[HSE06 hybrid DFT] CoMgCaF6 (space group P-31c): optical permittivity ε_opt = 2.06, refractive index = 1.44, n_max − n_min = 0.021, below-gap reflectance = 0.032, electronic polarizability αe = 7.18 Å³ per formula unit
[r2SCAN and HSE06] Cu2Ag2TeO6 (space group C2/m): optical permittivity ε_opt = 4.05, ε0 − ε∞ = 5.30, refractive index = 2.01, n_max − n_min = 0.156, below-gap reflectance = 0.113, electronic polarizability αe = 18.2 Å³ per formula unit
[HSE06 hybrid DFT] PtNiBi2O6 (space group R3): optical permittivity ε_opt = 6.58, refractive index = 2.57, n_max − n_min = 0.073, below-gap reflectance = 0.193, electronic polarizability αe = 19.5 Å³ per formula unit
[HSE06 hybrid DFT] Ca2BaSbAs (space group P4mm): optical permittivity ε_opt = 6.09, refractive index = 2.47, n_max − n_min = 0.105, below-gap reflectance = 0.179, electronic polarizability αe = 29.6 Å³ per formula unit
[r2SCAN+U and HSE06] LiFe(PO4)(OH) (space group P-1): optical permittivity ε_opt = 3.27, ε0 − ε∞ = 6.31, refractive index = 1.81, n_max − n_min = 0.067, below-gap reflectance = 0.083, electronic polarizability αe = 9.01 Å³ per formula unit [experiment: refractive index 1.807 (tavorite, at 589 nm, mean index, natural mineral, minor Mn)]
[HSE06 hybrid DFT] AlO(OH) (space group Cmc21): optical permittivity ε_opt = 2.71, refractive index = 1.65, n_max − n_min = 0.025, below-gap reflectance = 0.060, electronic polarizability αe = 2.74 Å³ per formula unit [experiment: refractive index 1.652 (at 589 nm, middle principal value, optical mineralogy); AlO(OH) (diaspore, Pnma): size of the birefringence 0.048 (single crystal, at 589 nm)]
[HSE06 hybrid DFT] Mn4Be3Ge3O12S (space group P-43n): optical permittivity ε_opt = 3.12, refractive index = 1.77, n_max − n_min = 0.000, below-gap reflectance = 0.077, electronic polarizability αe = 29.9 Å³ per formula unit
[r2SCAN meta-GGA] Zn2VO7P (space group Cm): optical permittivity ε_opt = 4.01, ε0 − ε∞ = 11.0, refractive index = 2.00, n_max − n_min = 0.041, below-gap reflectance = 0.112, electronic polarizability αe = 14.9 Å³ per formula unit
[r2SCAN and r2SCAN+rVV10] ThSrBr6 (space group Pmma): optical permittivity ε_opt = 4.15, ε0 − ε∞ = 5.71, refractive index = 2.04, n_max − n_min = 0.139, below-gap reflectance = 0.117, electronic polarizability αe = 29.1 Å³ per formula unit
[r2SCAN and HSE06] Tb3FeGaS7 (space group P63): optical permittivity ε_opt = 6.53, ε0 − ε∞ = 9.33, refractive index = 2.55, n_max − n_min = 0.044, below-gap reflectance = 0.191, electronic polarizability αe = 38.3 Å³ per formula unit
[HSE06 hybrid DFT] BaBAsO5 (space group P3121): optical permittivity ε_opt = 2.85, refractive index = 1.69, n_max − n_min = 0.032, below-gap reflectance = 0.066, electronic polarizability αe = 10.0 Å³ per formula unit
[HSE06 hybrid DFT] shimazakiite-4O (calcium pyroborate): optical permittivity ε_opt = 2.67, refractive index = 1.63, n_max − n_min = 0.067, below-gap reflectance = 0.058, electronic polarizability αe = 9.21 Å³ per formula unit
[r2SCAN meta-GGA] Al2Si2O7 (space group C2/c): optical permittivity ε_opt = 2.71, ε0 − ε∞ = 3.66, refractive index = 1.65, n_max − n_min = 0.014, below-gap reflectance = 0.060, electronic polarizability αe = 10.0 Å³ per formula unit [experiment: Al2Si2O7 (high-pressure phase): refractive index 1.757 (at 589 nm, mean index, synthesised above about 100 kbar, possible OH content)]
[HSE06 hybrid DFT] Mn3Sr2O8 (space group C2/m): optical permittivity ε_opt = 4.83, refractive index = 2.20, n_max − n_min = 0.450, below-gap reflectance = 0.140, electronic polarizability αe = 21.8 Å³ per formula unit
[r2SCAN meta-GGA] Sn12SrNa10 (space group I-43m): optical permittivity ε_opt = 12.2, ε0 − ε∞ = 5.24, refractive index = 3.49, n_max − n_min = 0.000, below-gap reflectance = 0.308, electronic polarizability αe = 134 Å³ per formula unit
[r2SCAN meta-GGA] GeS2O6 (space group P21/c): optical permittivity ε_opt = 3.05, ε0 − ε∞ = 4.06, refractive index = 1.75, n_max − n_min = 0.110, below-gap reflectance = 0.074, electronic polarizability αe = 11.4 Å³ per formula unit
[HSE06 hybrid DFT] VBaF6 (space group P-1): optical permittivity ε_opt = 2.51, refractive index = 1.58, n_max − n_min = 0.044, below-gap reflectance = 0.051, electronic polarizability αe = 8.87 Å³ per formula unit
[HSE06 hybrid DFT] Mn2Na3SbO6 (space group C2/m): optical permittivity ε_opt = 3.29, refractive index = 1.81, n_max − n_min = 0.182, below-gap reflectance = 0.084, electronic polarizability αe = 14.5 Å³ per formula unit
[HSE06 hybrid DFT] K3TaS4 (space group Pnma): optical permittivity ε_opt = 3.49, refractive index = 1.87, n_max − n_min = 0.028, below-gap reflectance = 0.091, electronic polarizability αe = 24.8 Å³ per formula unit
[HSE06 hybrid DFT] Ga3LaCaOS6 (space group P21): optical permittivity ε_opt = 4.86, refractive index = 2.20, n_max − n_min = 0.074, below-gap reflectance = 0.141, electronic polarizability αe = 35.4 Å³ per formula unit
[HSE06 hybrid DFT] ScY2N3 (space group P-3m1): optical permittivity ε_opt = 8.23, refractive index = 2.87, n_max − n_min = 0.011, below-gap reflectance = 0.233, electronic polarizability αe = 13.7 Å³ per formula unit
[HSE06 hybrid DFT] strontium nickel niobate (Sr3NiNb2O9) (space group P-3m1): optical permittivity ε_opt = 4.37, refractive index = 2.09, n_max − n_min = 0.022, below-gap reflectance = 0.124, electronic polarizability αe = 24.2 Å³ per formula unit
[HSE06 hybrid DFT] Ag2Ba2AsP (space group P-6m2): optical permittivity ε_opt = 10.4, refractive index = 3.22, n_max − n_min = 0.635, below-gap reflectance = 0.277, electronic polarizability αe = 28.8 Å³ per formula unit
[r2SCAN and r2SCAN+rVV10] Cd3HgSe4 (space group P-43m): optical permittivity ε_opt = 7.79, ε0 − ε∞ = 5.35, refractive index = 2.79, n_max − n_min = 0.000, below-gap reflectance = 0.223, electronic polarizability αe = 37.8 Å³ per formula unit
[HSE06 hybrid DFT] BaCaTiO4 (space group P21/m): optical permittivity ε_opt = 3.21, refractive index = 1.79, n_max − n_min = 0.059, below-gap reflectance = 0.081, electronic polarizability αe = 11.9 Å³ per formula unit
[HSE06 hybrid DFT] ZrY2CaO6 (space group R3): optical permittivity ε_opt = 3.66, refractive index = 1.91, n_max − n_min = 0.049, below-gap reflectance = 0.098, electronic polarizability αe = 15.8 Å³ per formula unit
[HSE06 hybrid DFT] In2IrO6 (space group P42/mnm): optical permittivity ε_opt = 6.51, refractive index = 2.55, n_max − n_min = 0.017, below-gap reflectance = 0.191, electronic polarizability αe = 17.1 Å³ per formula unit
[r2SCAN+U and HSE06] AgCrS2O8 (space group C2/m): optical permittivity ε_opt = 3.00, ε0 − ε∞ = 4.80, refractive index = 1.73, n_max − n_min = 0.054, below-gap reflectance = 0.072, electronic polarizability αe = 14.3 Å³ per formula unit
[r2SCAN meta-GGA] Sn2PtRuNb2 (space group I-42d): optical permittivity ε_opt = 21.8, ε0 − ε∞ = 11.1, refractive index = 4.67, n_max − n_min = 0.008, below-gap reflectance = 0.419, electronic polarizability αe = 25.0 Å³ per formula unit
[HSE06 hybrid DFT] chalcomenite (CuSeO3·2H2O): optical permittivity ε_opt = 2.90, refractive index = 1.70, n_max − n_min = 0.024, below-gap reflectance = 0.068, electronic polarizability αe = 10.3 Å³ per formula unit [experiment: refractive index 1.732 (chalcomenite, at 589 nm)]
[r2SCAN meta-GGA] yttrium disulfide (YS2) (space group C2/m): optical permittivity ε_opt = 6.21, ε0 − ε∞ = 4.98, refractive index = 2.49, n_max − n_min = 0.379, below-gap reflectance = 0.183, electronic polarizability αe = 10.4 Å³ per formula unit
[HSE06 hybrid DFT] MnCaSrS3 (space group Cmcm): optical permittivity ε_opt = 4.61, refractive index = 2.15, n_max − n_min = 0.098, below-gap reflectance = 0.133, electronic polarizability αe = 18.6 Å³ per formula unit